| Formula | Symmetry | System | Theory | Remark | Result | experiment |
|---|---|---|---|---|---|---|
| amorphous oxide with a metal composition of In:Ga:Zn = 2:1:2 | - | O atom (bonded to 1 In, 1 Ga and 1 Zn; to 2 In, 1 Ga and 1 Zn without the defect; 2.32 Å from the defect) at an O vacancy (charge 0; the missing O was bonded to 1 In and 2 Ga; nearest metals Ga at 1.2 Å, In at 1.9 Å, Ga at 2.1 Å, Ga at 3.3 Å and Zn at 3.4 Å) | LAK on r2SCAN geometries | such values missed their lab check; a learned potential made the glass; it may ionize in a larger cell; the sign means little, as η is near 1 | nuclear quadrupole coupling constant C_Q of ¹⁷O -4.16 MHz | - |
| BaPd5 | P6/mmm | - | r²SCAN | - | lattice parameter a 5.544 Å; lattice parameter c 4.359 Å | a = 5.503, c = 4.351 Å (powder X-ray diffraction) |
| otherwise H-covered Si(110) | - | band of the rock of SiH2 bonded to Cl and Si (mixed with the motion of the slab's own bonds; one mode per cell) at the reacting site before the step SiH2Cl* → SiH* + HCl(g) (at two bonded surface atoms (Si-SiH2Cl and Si-H)), 1.3 nm² cell | PBEsol | not checked against measurements; rough, from few k-points | integrated IR absorption intensity per cell, summed over both in-plane polarisations 1.1 km/mol | - |
| porous organosilica glass (SiCOH) with Me/Si = 2/3 (simulation cell: Si27C18O45H54) | - | one NH3 molecule, min.-energy site, 1 cell, d(center–nearest atom) = 2.56 Å in pristine glass, min. contact d(H···O) = 2.30 Å | PBE0-D3(BJ) on r2SCAN+rVV10 geometries | not checked against measurements; the glass is a bond-switching model | gas insertion energy E_ins (w.r.t. the free gas, negative for binding) -0.38 eV | - |
| (101) face of alpha-cristobalite SiO2 carrying 4.9 hydroxyls per square nanometre as single silanols | - | C atom (in C4H12NSi; bonded to 3 H and Si; one of 2 alike) of the adsorbed product of the step O-H* + SiMe2(NMe2)2 → O-SiMe2(NMe2)* + HNMe2, 0.61 nm⁻² coverage | r2SCAN+rVV10 | the product may have lower forms | internuclear distance of the carbon-hydrogen bond 1.09 Å; internuclear distance of the carbon-silicon bond 1.85 Å; height above the topmost non-hydrogen atom of the adsorbate-free surface 2.7 Å | - |
| amorphous Si3N4 film surface with NH2 and NH site densities of 4.3 and 4.3 nm⁻², respectively | - | reaction N-H* + AlCl3 → N-AlCl2* + HCl, 1.16 nm² supercell | HSE06-D3(BJ)//r2SCAN+rVV10 | not checked against measurements; its edge-sharing tetrahedra may be unusually reactive; one patch of a glass that a learned potential made; the slab has a lower form | overall reaction energy, separated reactants to separated products -1.18 eV | - |
| a single Mo adatom on Cu(100) with Mg in a quarter of its top layer | - | - | r2SCAN+rVV10 | not checked against measurements; the adatom is metastable, as it's lower once it enters or rearranges the surface; the added element's arrangement is assumed | E_a for hopping along the fast-diffusion direction 0.522 eV; activation energy for adatom exchange with a surface atom 0.736 eV | - |
| near-interface Ga dangling bond with three As back-bonds at HfO2/GaAs(110) | - | 1.0 Å into the GaAs from interface 2, the lower (110) face of GaAs against HfO2, total charge 0, reaction: Ga• + HF → Ga-F + H | LC-ωPBE | one path at one site in one model; the released atom ends up bonded, not free; not checked against measurements | IS energy referenced to the separated reactants, neutral dangling bond and gas-phase HF 0.27 eV; formation energy of the final state from the neutral dangling bond and gas-phase HF -0.97 eV; E(separated products) − E(separated reactants) 0.28 eV | - |
| dissociative electron attachment to gas-phase SiHF2Br yielding SiHF2⁻ + Br | - | - | r2SCAN-D4//ωB97X-D3(BJ) | not checked against measurements | thermodynamic threshold (T = 0 K) 2.65 eV | - |
| InGaZnO4 in a low-density amorphous state at 4.75 g/cm³ | - | O atom (bonded to 1 In and 2 Ga; 3.86 Å from the defect) at an O vacancy holding two H (charge +2; as one H on metal and a hydroxyl; the missing O was bonded to 2 In, 1 Ga and 1 Zn; nearest metals Ga at 1.9 Å, In at 2.2 Å, In at 2.6 Å, Zn at 2.6 Å and Zn at 3.5 Å) | LAK on r2SCAN geometries | such values missed their lab check; a learned potential made the glass | nuclear quadrupole coupling constant C_Q of ¹⁷O 2.77 MHz | - |
| single Al adatom on free-standing pristine monolayer h-BN under 2% biaxial tensile strain | - | - | RPBE on r2SCAN+rVV10 geometries | not checked against measurements | cross-layer diffusion barrier starting at the landing site 5.60 eV | - |
| gas-phase reaction [InMe2F]2 → 2 InMe2F | - | - | a collision-limit estimate on PBE0-D3(BJ) | not checked against measurements | log₁₀ of the upper-bound high-pressure-limit rate coefficient in s⁻¹ at 200 °C -1.4; log₁₀ of the upper-bound high-pressure-limit rate coefficient in s⁻¹ at 300 °C 2.1; log₁₀ of the upper-bound high-pressure-limit rate coefficient in s⁻¹ at 400 °C 4.5 | - |
| RhAl | Pm-3m | substrate-free layer, 1.89 nm thick, parallel to the (110) plane, 9 monolayers, 300 K, transport along [1-10] | r²SCAN | not checked against measurements | ballistic electrical conductance per unit transverse length 8.18 G₀/nm; specific ballistic conductance G_b/A 0.335 ×10¹⁵ S/m²; Sharvin conductance per unit area relative to the bulk value 0.813; electrical conductivity normalized to the bulk value for the same constant relaxation time 0.699 | - |
| gas-phase reaction SiH2(NEt2)2 → SiH3(NEt2) + EtN=CHMe | - | - | transition-state theory on ωB97M(2)//PBE0-D3(BJ) | not checked against measurements | base-10 logarithm of the high-pressure limiting rate constant (in s⁻¹) at 200 °C -20.5; base-10 logarithm of the high-pressure limiting rate constant (in s⁻¹) at 300 °C -14.6; base-10 logarithm of the high-pressure limiting rate constant (in s⁻¹) at 400 °C -10.5 | - |
| Li9Al4 | C2/m | r2SCAN structure, axes b < c < a | HSE06 + Boltzmann transport with a constant mean free path | the same calculation in r2SCAN missed its lab check | single-band carrier concentration at 295 K from the absolute value of the mean R_H 8.47 ×10²² cm⁻³; ratio of Hall mobility to mean free path (in nm) at 295 K 0.341 cm2/V·s | - |
| amorphous In-Ga-Zn oxide (In:Ga:Zn = 5:1:6) | - | O atom (bonded to 3 In and 1 Zn at 2.15 to 2.34 Å), defect-free, quenched sample 1 | r²SCAN | such values missed their lab check; a learned potential made the glass | nuclear quadrupole coupling constant C_Q of ¹⁷O -2.10 MHz; asymmetry parameter of the nuclear quadrupole interaction 0.68 | - |
| hydroxylated monoclinic HfO2(-111), with 2.3 terminal OH and 2.3 bridging OH per nm² | - | Hf atom (in C9H24HfN3O3; bonded to 3 N, and to 2 O of the surface) of the adsorbed product of the step O-Hf(NEtMe)3* + O3 → O-Hf(NEtMe)2(NMeCHMe-OOOH)* (earlier: Hf(NEtMe)4 binds at O-H and loses NEtMe as HNEtMe), coverage 0.76 per nm² | HSE06 ΔSCF on r2SCAN+rVV10 geometries | its lab check passed, but had no case like this; its calibration, in a metal, may not carry over; the product may have lower forms; less sure for a transition metal in a compound | Hf 4f7/2 BE (vs. E_vac of the adsorbate-free surface, one-point calibration to experiment) 20.82 eV | - |
| gas-phase reaction WCl5 + SiH(NH2)3 → WHCl4 + SiCl(NH2)3 | - | second reactant: a molecular model of a hydride on nitride; surface modeled: silicon nitride | PW6B95-D3(BJ)//ωB97X-D3(BJ) | not checked against measurements; strong spin-orbit coupling is left out | H(products) − H(reactants) at 298 K -26.8 kJ mol⁻¹ | - |
| ScF3(100) slab at its fivefold-coordinated site | - | reaction Sc* + 3 F* + 2 SiBr4(g) → Sc vacancy + ScFBr2(g) + 2 SiFBr3(g) at a top Sc atom (originally bonded to 5 F), 1.62 nm² surface cell | RPBE//r2SCAN+rVV10 | r2SCAN+rVV10 missed its lab check on which materials etch; the vacancy's form may be peculiar to r2SCAN+rVV10 | overall ΔE per removed atom 3.98 eV | - |
| gas-phase reaction HiPr-amd → CH3CH(CH3)NC(CH3)NC(CH3)CH3 + H2 | - | HiPr-amd: N,N'-diisopropylacetamidine | transition-state theory on r2SCAN-D4//PBE0-D3(BJ) with Lindemann falloff | the same calculation in ωB97M-V missed its lab check on main-group rates | log10 k (s⁻¹) at 300 °C in 100 Pa N2 -5.2 | - |
| neutral complex [Ni(C4H5NO4)(H2O)3] in water | - | octahedral, triplet, ligand bound by 1 amine N and 2 carboxyl O; ligand, in any protonation state: L-aspartate | ωB97M-V/SMD//B3LYP-D4 with no outer waters | - | HOMO level -9.494 eV; orbital energy of the possibly diffuse LUMO 0.612 eV; continuum-model energy of solvation -275.2 kJ mol⁻¹; total dipole moment 22.17 D | - |
| the aqueous cleavage of the B-O bond of [B(OH)3-OSiH3]⁻ (a cluster model of borosilicate glass) by OH⁻ | - | 3 further explicit waters, etchant at 1 mol/L, dissociative path | PBE0-D3(BJ)/SMD//B3LYP-D4 | this method missed its lab check; continuum solvation is poor at so high a charge | ΔG(separated reactants → reactant complex) at 25 °C 33.9 kJ mol⁻¹; Gibbs energy of the first transition state relative to the separated reactants (B-O breaks, 25 °C) 55.7 kJ/mol; G_rel of the intermediate (bond cleaved without replacement, T = 25 °C, isolated reactants as zero) 18.8 kJ mol⁻¹; ΔG‡(TS2) with respect to the separated reactants for B–O bond formation at 25 °C 54.5 kJ mol⁻¹; Gibbs free energy of the product complex relative to the separated reactants at 25 °C 6.6 kJ mol⁻¹ | - |
| an isolated pair of neutral Cl and Mo atoms | - | lowest electronic state found, relative to the separate atoms | scalar-relativistic PBE0 | not checked against measurements | pair potential V(r) at r = 2 Å -2.932 eV | - |
| Al(CH3)2Cl adsorbed on Mo(111) | - | - | r2SCAN+rVV10//rev-vdW-DF2 | the same calculation in rev-vdW-DF2 missed its lab check | chemisorption or physisorption energy (negative if bound) -3.78 eV; ΔE_f [Al(s), CH4(g), HCl(g), H2(g) reference] -3.55 eV | - |